Calculated properties

formula & space group & case & method & remark & volume [Å³ per atom] & observed \\
\hline
chalcopyrite As2CdSn & - & - & PBE+D3(BJ) & - & 29 & - \\
WSTe & R3m & - & optB88-vdW & - & 22 & - \\
orthorhombic ordered PdGe0.5Si0.5 & #31 & +0.75% uniaxial strain parallel to [001] & DFT-PBE & - & 16 & - \\
monoclinic ordered TiSi0.875Ge0.125 & #10 & - & DFT-PBE & - & 15 & - \\
rock-salt TiN & Fm-3m & - & MS2 & - & 9 & volume = 9.49 Å³/atom (diffraction) \\
monoclinic Ga2InN3 & #8 & Cm site ordering, fraction of unlike pairs = 50% & GFN1-xTB (tight binding) & - & 14 & - \\
rhombohedral GePbSeTe & #160 & - & MACE-MPA-0 (machine-learned potential) & - & 29 & - \\
K5Fe2MnO6 & I-42d & - & PBE+U & - & 19 & - \\
monoclinic CaFe2O12Si4 & #5 & - & DFT-PBEsol & not the ground state & 11 & - \\
orthorhombic perovskite O3SrZr & #62 & -0.75% uniaxial strain parallel to [010] & rigid-ion Morse (force field) & - & 14 & unstrained O3SrZr (Pnma): volume = 13.79 Å³/atom (diffraction) \\
rhombohedral AlAuHgO4 & #160 & - & SevenNet-l3i5 (machine-learned potential) & - & 13 & - \\
hexagonal HfN2W & #174 & - & DFT-r2SCAN & - & 12 & - \\
nordenskiöldine (B2CaO6Sn) & - & 12 GPa & PET-OMAD-S (machine-learned potential) & - & 10 & B2CaO6Sn (R-3) at ambient pressure: volume = 10.96 Å³/atom (diffraction) \\
TiMo2NbS8 & P3m1 & -1% biaxial strain in the (0001) plane & PBE+D3(BJ) & - & 18 & - \\
trigonal Pb3Si3Sn2 & #156 & - & RPBE & - & 34 & - \\
rhombohedral SSeW & #160 & - & rev-vdW-DF2 & - & 19 & - \\
V3Nb2C5 & I4/mmm & - & DFT-r2SCAN & - & 10 & - \\
orthorhombic Al2AsIn2PSb2 & #25 & -1.5% uniaxial strain parallel to [100] & PET-MAD-S 1.6 (machine-learned potential) & - & 28 & - \\
cubic GeMg2 & - & - & vdW-DF-cx & - & 22 & - \\
monoclinic HgS3TeZn3 & #8 & +1.5% uniaxial strain parallel to [001] & MACE-MPA-0 (machine-learned potential) & - & 24 & - \\
rhombohedral ordered Si0.5Ge0.5 & #160 & +0.8% equibiaxial strain in (0001) & DFT-PBEsol & - & 22 & - \\
rhombohedral BiBr12Cs4Nb & #166 & - & DFT-PBE & - & 42 & - \\
orthorhombic As2In3Sb & #44 & -3% uniaxial strain parallel to [100] & DFT-PBE & - & 31 & - \\
monoclinic InN3ScY & #12 & - & DFT (LDA) & - & 12 & - \\
tetragonal NiZr2 & #140 & - & PW91 & - & 18 & volume = 18.47 Å³/atom (diffraction) \\
Ta2O5 & Pmmn & - & DFT-PBEsol & - & 14 & Ta2O5 (Pmmm): volume = 12.73 Å³/atom (diffraction) \\
SrSeO4 & F-43m & - & DFT-PBE & - & 18 & SrSeO4 (P21/c): volume = 14.52 Å³/atom (diffraction) \\
TlAu7O4 & C2/m & - & DFT-r2SCAN & - & 19 & - \\
rhombohedral CdS4Sn3 & #166 & +3% uniaxial strain parallel to [0001] & DFT-PBE & - & 24 & - \\
ZrO2 & Pca21 & +2.4% uniaxial strain along [100] & DFT (LDA) & - & 11 & unstrained ZrO2 (Pca21): volume = 11.28 Å³/atom (diffraction) \\
InGaAlP3 & P3m1 & - & DFT-PBEsol & - & 22 & - \\
orthorhombic Cl3CsCu2 & #63 & +1.5% equibiaxial strain in (001) & DFT-r2SCAN & - & 27 & unstrained Cl3CsCu2 (Cmcm): volume = 26.32 Å³/atom (diffraction) \\